BeHgS2 (R3m) was studied in HSE06 hybrid DFT, where its calculated bandgap equals 1.90 eV.

Within r2SCAN meta-GGA, magnesiocoulsonite (V2MgO4) (biaxially strained by +3% in the (001) plane, cell otherwise fixed) (remark: not the ground state) is found to have a density of states within about 0.4 eV of the Fermi energy of 0.489 states/eV per atom, a spin polarisation near the Fermi level of 99.96 %, a maximum spin magnetic moment on a single atom of 1.677 Bohr magnetons, an energy relative to the unstrained structure of 20.97 meV atom⁻¹ and a mean biaxial stress (tension positive) of 9.736 GPa. Experiment gives V2MgO4 (Fd-3m) an ordered moment of 0.47 μB (for V, the component along c, at a low temperature, by neutron diffraction, on a single crystal).

Within DFT (PBEsol), trigonal ordered Sn0.5Ge1.5C (No. 156) ((0001) in-plane biaxial strain of -1.6%) (remark: without LO-TO splitting) is found to have a highest optical phonon frequency at Γ of 648 cm-1.

Within r2SCAN meta-GGA, trigonal Zn2Cu3Sb (No. 164) is found to have an atomic volume of 15.0 Å^3/atom.